| Crystal | Symmetry | System | experimental value | Method | Remark | Result |
|---|---|---|---|---|---|---|
| BaAl2Ga2O7 | P63/m | at 4.5 GPa | - | DFT-PBEsol | - | mean electron effective mass 0.37 electron masses |
| CoRhNiAg | Cmm2 | - | - | DFT-PBEsol | - | net magnetic moment 0.76 μB per atom |
| rhombohedral PdCu₂Zn₂ | R3̄m, rhombohedral | - | - | DFT-PBEsol | - | density of states within about 0.2 eV of the Fermi level 0.237 states/eV per atom |
| tetragonal CaRuCuSi₂ | I4̄m2, tetragonal | (001)-plane biaxial strain: -0.5% | - | PET-OMat-S (machine-learned potential) | - | volume 16.5 Å³ per atom |
| trigonal Co₂BiO₆ | P3̄1m, trigonal | - | - | PET-OMat-S (machine-learned potential) | - | volume 10.9 Å³ per atom |
| orthorhombic Cs₂TlCl₃ | Immm, orthorhombic | at the lattice parameters of Cs₂TlBr₃ | - | DFT-HSE06 | - | mean distance to the nearest neighbour 3.487 Å; mean distance from the Cl site to its 6 nearest neighbours 3.576 Å |
| triclinic V₂MoSe₆ | P1̄, triclinic | - | - | DFT-HSE06 | - | calculated band gap 0.00 eV |
| rhombohedral ScCo₂TaO₆ | R3, rhombohedral | - | - | DFT-r2SCAN | doubtful: the cells may be in different spin or electronic states, so their differences needn't come from the stated change | lowest optical phonon at the zone centre (negative if imaginary) -1547 cm⁻¹ |
| tetragonal Co₅Cu₂Ti₇ | P4/mmm, tetragonal | - | - | BEEF-vdW | doubtful: it includes the strain energy of another functional's geometry | formation energy -0.25 eV per atom |
| tetragonal W₂NbAl₅ | I4/mmm, tetragonal | - | - | TM | - | volume 15.4 Å³ per atom |
| monoclinic Te₂O₂SeS | Pm, monoclinic | (001)-plane biaxial strain: -2% | - | rev-vdW-DF2 | doubtful: it relaxed to a cell whose proportions differ from the given one's by over 8% | volume 18.7 Å³ per atom |
| tetragonal RuIn₂ | I4/mcm, tetragonal | at the lattice parameters of RuSn₂ | - | DFT (LDA) | - | density of states within about 0.4 eV of the Fermi level 0.567 states/eV per atom |
| cubic Na₄HF₃ | Pm3̄m, cubic | - | - | GW (G0W0@r²SCAN) | - | calculated smallest direct gap 9.380 eV |
| orthorhombic Zr₄TiTaN₆ | Amm2, orthorhombic | - | - | PET-OMat-S (machine-learned potential) | - | formation energy -1.62 eV per atom |
| cubic HfCo₃ | Pm3̄m, cubic | - | - | SevenNet-l3i5 (machine-learned potential) | without LO-TO splitting | highest zone-center phonon frequency 215 cm⁻¹ |
| monoclinic C₁₀H₁₀O₂S₂ | C2/c, monoclinic | - | volume = 10.54 Å³/atom (153 K, diffraction) | r²SCAN+rVV10 | - | volume 10.1 Å³ per atom |
| monoclinic TiMo₃N₄ | P2/m, monoclinic | - | - | DFT-PBEsol | - | formation energy -0.94 eV per atom |
| BaAg2GeSSe3 | Cm | - | - | SCAN | doubtful: it includes the strain energy of another functional's geometry | formation energy -0.83 eV per atom |
| tetragonal TaMnCu₆ | P4/mmm, tetragonal | at the lattice parameters of TaMnNi₆ | - | DFT-r2SCAN | - | density of states within about 0.2 eV of the Fermi level 0.765 states/eV per atom; spin polarisation near the Fermi level -19.01 %; largest spin moment on one atom 3.946 μB; orbital moment of the most magnetic element 0.006 μB |
| rhombohedral V₅C₄N | R3̄m, rhombohedral | at the lattice parameters of Nb₅C₄N | - | DFT-r2SCAN | doubtful | mean distance to the nearest neighbour 2.224 Å; mean distance from the V site to its 6 nearest neighbours 2.235 Å |
| rhombohedral Hf₂MnOs₃ | R3̄m, rhombohedral | - | - | mBEEF | - | density of states within about 0.2 eV of the Fermi level 0.674 states/eV per atom; spin polarisation near the Fermi level -3.51 %; largest spin moment on one atom 3.054 μB |
| tetragonal Co₂TaAl | P4/mmm, tetragonal | at the lattice parameters of Ti₂TaAl | unstrained Co2TaAl (Fm-3m): ordered moment = 0.75 μB (for Co) | PBEsol+SOC | - | density of states within about 0.2 eV of the Fermi level 0.591 states/eV per atom; largest spin moment on one atom 1.108 μB; largest orbital moment on one atom, in size 0.078 μB |
| NbVB6 | Cm | - | - | DFT-HSE06 | - | formation energy -0.49 eV per atom |
| PdAu2Sn4 | R-3m | - | - | SevenNet-l3i5 (machine-learned potential) | - | lowest optical phonon at the zone centre (negative if imaginary) 18.33 cm⁻¹ |